Calculated properties

Mg2ZrSiO6 in No. 146 | GGA-PBE | mass density 4.273 g/cm^3 | average nearest-neighbor distance 1.895 Å | lattice parameter a 5.114 Å | length of lattice vector c 13.58 Å | mean distance d_avg of the 6 nearest atoms from the Zr site 2.123 Å
Au2PbSnS5 in P3m1 | rev-vdW-DF2 | mass density 7.627 g/cm^3 | average nearest-neighbor distance 2.612 Å | lattice parameter a 3.839 Å | length of lattice vector c 15.02 Å | mean distance d_avg of the 6 nearest atoms from the Au site 2.613 Å
cesium indium iodide (CsInI4) in No. 65 | r²SCAN | mass density 4.029 g/cm^3 | average nearest-neighbor distance 3.051 Å | lattice parameter a 11.65 Å | b 11.84 Å | length of lattice vector c 4.515 Å | mean distance d_avg of the 6 nearest atoms from the In site 2.968 Å
MgIr6Ga6 intermetallic in No. 191 | GGA-PBEsol | mass density 13.08 g/cm^3 | average nearest-neighbor distance 2.546 Å | lattice parameter a 5.394 Å | length of lattice vector c 8.041 Å | mean distance d_avg of the 10 nearest atoms from the Ir site 2.657 Å
CoNiSi2Bi2 in R3m | GGA-PBE | mass density 8.641 g/cm^3 | average nearest-neighbor distance 2.486 Å | lattice parameter a 4.472 Å | length of lattice vector c 19.70 Å | mean distance d_avg of the 10 nearest atoms from the Bi site 2.899 Å
WC-type niobium nitride in No. 187 | GGA-PBE | mass density 8.123 g/cm^3 | average nearest-neighbor distance 2.235 Å | lattice parameter a 2.960 Å | length of lattice vector c 2.881 Å | mean distance d_avg of the 6 nearest atoms from the Nb site 2.235 Å; vs experiment: a = 2.95, c = 2.772 Å (WC type, N-deficient, NbN0.80-NbN0.90); NbN (δ, cubic, Fm-3m): density 8.3 g/cm³
manganese vanadium niobium oxide (Mn2VNbO6) in No. 146 | GGA-PBEsol (remark: not the ground state) | mass density 5.385 g/cm^3 | average nearest-neighbor distance 1.988 Å | lattice parameter a 5.214 Å | length of lattice vector c 13.74 Å | mean distance d_avg of the 6 nearest atoms from the V site 1.991 Å
TaSSe in No. 5 | PBE+D3(BJ) | mass density 7.930 g/cm^3 | average nearest-neighbor distance 2.506 Å | lattice parameter a 11.72 Å | b 6.757 Å | length of lattice vector c 7.292 Å | lattice parameter β (conventional cell) 122.1 °
cesium barium titanium sulfide (Cs2BaTiS4) in No. 164 | GGA-PBE | mass density 3.967 g/cm^3 | average nearest-neighbor distance 2.979 Å | lattice parameter a 4.096 Å | length of lattice vector c 16.69 Å | mean distance d_avg of the 6 nearest atoms from the Ti site 2.625 Å
HfNbO4 in Pmmn | GGA-PBE | mass density 8.354 g/cm^3 | average nearest-neighbor distance 2.050 Å | lattice parameter a 3.575 Å | b 3.592 Å | length of lattice vector c 10.38 Å | mean distance d_avg of the 4 nearest atoms from the Nb site 2.039 Å
A15 V3Ga in Pm-3n | GGA-PBE | mass density 6.691 g/cm^3 | average nearest-neighbor distance 2.470 Å | lattice parameter a 4.798 Å | min. NN distance for Ga 2.682 Å; vs experiment: density 6.6 g/cm³ (A15 (Cr3Si type)), a = 4.817 Å (A15)
CsCl-type RuHf | GGA-PBE | mass density 13.63 g/cm^3 | average nearest-neighbor distance 2.807 Å | lattice parameter a 3.241 Å | mean distance d_avg of the 8 nearest atoms from the Hf site 2.807 Å; vs experiment: a = 3.225 Å (diffraction)